GGA-PBE run on Sc2InGaO6 (space group R3) finished: conduction-band effective mass = 0.39 m_0
GGA-PBEsol run on HfSc3N4 (space group Pm-3m) (remark: doubtful) finished: mean density of states in a window of roughly ±0.4 eV centred on E_F = 0.143 states/eV per atom
HSE06@PBE run on 2H-molybdenum(IV) telluride, isolated sheet, 2L finished: theoretical band gap E_g = 1.39 eV [measured: MoTe2 (1H hexagonal monolayer, P63/mmc): band gap 1.9 eV (monolayer, film, 9 K, scanning tunneling spectroscopy)]
r2SCAN+rVV10 run on BeCdSn2P4 (space group I-4) finished: formation energy = -0.21 eV atom⁻¹
PBE0 run on Mg5Se2Te3 (space group C2/m), Vac_{Mg}⁰ (site 3 of 3), periodic cell with 40 atoms finished: theoretical energy gap between occupied and unoccupied states = 0.947 eV, maximum site-projected spin moment = 0.166 μ_B
DFT-LDA run on CdZnGeO4 (space group Pmma) finished: formation energy = -1.70 eV atom⁻¹
GGA-PBEsol run on Ni4AuCuSn2 (space group R-3m) finished: a = 4.233 Å, lattice parameter c = 20.93 Å
PBE+D3(BJ) run on Hf2SSe2Te (space group Cm) finished: formation energy = -1.29 eV atom⁻¹
PET-OMAD-S (machine-learned potential) run on InGaAs2 (space group R3m), (11-20) surface, 8.4 Å film finished: surface formation energy = 0.53 J m⁻²
GGA-PBE run on W2Cr5 (space group C2/m) (remark: doubtful: it includes the strain energy of another functional's geometry) finished: formation energy = 0.14 eV atom⁻¹
GGA-PBE run on TaGeC2 (10-10) (space group P63mc), 5.6 Å thick (remark: doubtful) finished: workfunction = 4.71 eV
DFT-LDA run on SrInSn (space group P63/mmc) finished: theoretical energy gap between occupied and unoccupied states = 0.000 eV